Crystal; Symmetry; measured; Functional; Mean atomic volume [A^3/atom]
Cr4Ni; No. 69; -; DFT-r2SCAN; 12.4
VZn6; No. 225; -; DFT-r2SCAN; 15.5
HO4RbS; No. 14; volume = 15.04 Å³/atom (diffraction); DFT-r2SCAN; 14.9
Ga4In3MgSr2; No. 115; -; DFT-r2SCAN; 24.6